Task: estimate the r²SCAN result for BaSr3Ga2Nb2O12 [P4/nmm].
Answer: average volume per atom 12.5 Å³ per atom

Task: estimate the r²SCAN result for Al3RuNi2La3 [P-62m].
Answer: average volume per atom 20.4 Å³ per atom

Q: What does r2SCAN+rVV10 give for OsRuTe4 [P2_12_12_1]?
A: The average volume per atom is 22.5 Å³ per atom.

Task: estimate the r²SCAN result for V2Ca2O7 [P4_12_12].
Answer: average volume per atom 13.7 Å³ per atom

Task: estimate the r²SCAN result for CuBS2 [Pna2_1].
Answer: average volume per atom 14.1 Å³ per atom

Q: What does r2SCAN+D4 give for TiAlTe3Cl [P2/m]?
A: The average volume per atom is 30.0 Å³ per atom.

Q: What does r²SCAN give for Pd2Na [P6_3/mmc]?
A: The average volume per atom is 17.8 Å³ per atom.

Task: estimate the HSE06 result for Zn12ScZrTi4O7N11 [Pm].
Answer: average volume per atom 12.0 Å³ per atom

Task: estimate the r2SCANh result for Ag31AuS8O32Te8 [R3].
Answer: average volume per atom 16.7 Å³ per atom

Task: estimate the r²SCAN result for Hf17Ge18 [Cmcm].
Answer: average volume per atom 18.1 Å³ per atom

Task: estimate the r²SCAN result for Na4RuP4H2 [P4/mnc].
Answer: average volume per atom 16.6 Å³ per atom

Task: estimate the r²SCAN result for IrBaSi [Cmce].
Answer: average volume per atom 26.4 Å³ per atom

Task: estimate the r2SCAN+rVV10 result for ZrNi6In2Ga4 [P6/mmm].
Answer: average volume per atom 13.9 Å³ per atom

Q: What does r²SCAN give for RhMg2LiF8 [P-42_1m]?
A: The average volume per atom is 11.0 Å³ per atom.

Task: estimate the r²SCAN result for CdNi4Ti [F-43m].
Answer: average volume per atom 12.6 Å³ per atom

Task: estimate the r²SCAN result for Ti3KN4 [P3m1].
Answer: average volume per atom 11.2 Å³ per atom

Q: What does r²SCAN give for PaYO4 [R-3m]?
A: The average volume per atom is 13.2 Å³ per atom.

Q: What does r2SCAN+U+rVV10 give for MoCoTeO6 [P2_12_12]?
A: The average volume per atom is 12.8 Å³ per atom.
Measurements on it find a volume of 12.94 Å³/atom (150 K, diffraction).

Q: What does r²SCAN give for Ga2Nd2SrO7 [P4_2/mnm]?
A: The average volume per atom is 12.5 Å³ per atom.

Q: What does r2SCAN+rVV10 give for ordered AlSb0.5As0.5 [Pmn2_1]?
A: The average volume per atom is 25.8 Å³ per atom.

Q: What does PBEsol give for La2OTe2 [Ibam]?
A: The average volume per atom is 27.2 Å³ per atom.

Q: What does HSE06 give for TiThLa2O7 [Cmcm]?
A: The average volume per atom is 13.9 Å³ per atom.

Q: What does r²SCAN give for Al4BeNb12SiC6 [P-6]?
A: The average volume per atom is 14.2 Å³ per atom.

Task: estimate the r²SCAN result for NaGdOs3Si3 [P4/nmm].
Answer: average volume per atom 17.6 Å³ per atom

Q: What does r2SCAN+rVV10 give for GaTe [P-3m1]?
A: The average volume per atom is 30.4 Å³ per atom.
Experiment gives GaTe (C2/m) a volume of 29.94 Å³/atom (diffraction).

Q: What does PBEsol give for Bi2InRh2 [P-3m1]?
A: The average volume per atom is 21.7 Å³ per atom.

Task: estimate the r2SCAN+rVV10 result for Sr4Li4Sb3As [Pmn2_1].
Answer: average volume per atom 26.1 Å³ per atom

Task: estimate the r2SCANh result for W2K2O7 [P2_1/c].
Answer: average volume per atom 14.5 Å³ per atom
When it is measured, the volume is 14.36 Å³/atom (diffraction).

Q: What does r²SCAN give for MoZr3Sc4N8 [R-3m]?
A: The average volume per atom is 11.4 Å³ per atom.

Task: estimate the r2SCAN+rVV10 result for Pb2PdMoO6 [P21/m].
Answer: average volume per atom 16.0 Å³ per atom

Q: What does r²SCAN give for Ag2Pt7U [C2/m]?
A: The average volume per atom is 16.6 Å³ per atom.

Q: What does r²SCAN give for V9Te8 [P3m1]?
A: The average volume per atom is 22.2 Å³ per atom.